Calculated properties

| Compound | Space group | Functional | Remark | Calculated E_gap [eV] | experiment |
|---|---|---|---|---|---|
| K2SmPuTe4 (potassium samarium plutonium telluride) | #10 | DFT-HSE06 | 4f levels left out | 1.9 | - |
| E-type Ho2Si2O7 | #62 | DFT-HSE06 | 4f levels left out | 6.9 | - |
| Zn-Ga compound Zn5Ga3 | #119 | DFT-r2SCAN | - | 0.0 | - |
| Mg-Co compound MgCo2 | #194 | DFT-HSE06 | - | 0.0 | - |
| Nb-V-Mo compound Nb6VMo5 | #71 | DFT-r2SCAN | - | 0.0 | - |
| CsOsRhP2 (cesium osmium rhodium phosphide) | #119 | DFT-r2SCAN | - | 0.0 | - |
| Tm2HgSe4 (thulium mercury selenide) | #227 | DFT-HSE06 | 4f levels left out | 0.6 | - |
| Hf-Co-Ni-In compound HfCoNiIn | #216 | DFT-HSE06 | - | 0.0 | - |
| PbNb2O6 (lead niobium oxide) | #146 | DFT-r2SCAN | - | 3.2 | - |
| SrLaPd2 | Amm2 | DFT-r2SCAN | - | 0.0 | - |
| Sr2MnPd3Sb4 (strontium manganese palladium antimonide) | #115 | DFT-HSE06 | - | 0.0 | - |
| FeCrN2 (iron chromium nitride) | #122 | DFT-HSE06 | - | 0.0 | - |
| Au4BrCl3 | #35 | r²SCAN+rVV10 | - | 2.0 | - |
| Cs3Sb2N3O9F6 | #15 | DFT-HSE06 | - | 4.7 | - |
| AgCaSeF | #129 | DFT-HSE06 | - | 2.0 | - |
| MgHfO3 (magnesium hafnium oxide) | #161 | DFT-HSE06 | - | 6.9 | - |
| Tl3AgPu2Se6 (thallium silver plutonium selenide) | #12 | DFT-HSE06 | - | 0.6 | - |
| K2MgZn3F12 (potassium magnesium zinc fluoride) | #166 | DFT-HSE06 | - | 0.0 | - |
| MgHgNiF6 (magnesium mercury nickel fluoride) | #163 | DFT-HSE06 | - | 4.0 | - |
| Ba-Pd-In compound Ba6PdIn | #12 | r²SCAN+rVV10 | - | 0.0 | - |
| V-W-Cr compound V3W3Cr2 | #71 | DFT-r2SCAN | - | 0.0 | - |
| Cs5Np2F12 (cesium neptunium fluoride) | #12 | DFT-HSE06 | - | 0.2 | - |
| SnO | Pmn21 | DFT-HSE06 | - | 2.1 | SnO (P4/nmm): band gap 0.7 eV |
| C26H24N2O6 | #2 | DFT-HSE06 | - | 2.7 | - |
| Ir-In compound IrIn | #12 | DFT-HSE06 | - | 0.0 | - |
| MnAgOSe | #129 | DFT-HSE06 | - | 0.0 | - |
| Ag2Cr3NbS8 (silver chromium niobium sulfide) | #5 | DFT-r2SCAN | - | 0.2 | - |
| CaIrF6 | Fm-3m | DFT-HSE06 | - | 2.0 | - |
| NaEuHfNbO6 | F-43m | DFT-HSE06 | - | 1.6 | - |
| Sc-Au-Zn compound ScAu5Zn4 | #123 | DFT-r2SCAN | - | 0.0 | - |
| C16H8F8I4S2 | #2 | DFT-HSE06 | - | 4.1 | - |
| Li2MgPt2O6 (lithium magnesium platinum oxide) | #12 | DFT-HSE06 | - | 3.8 | - |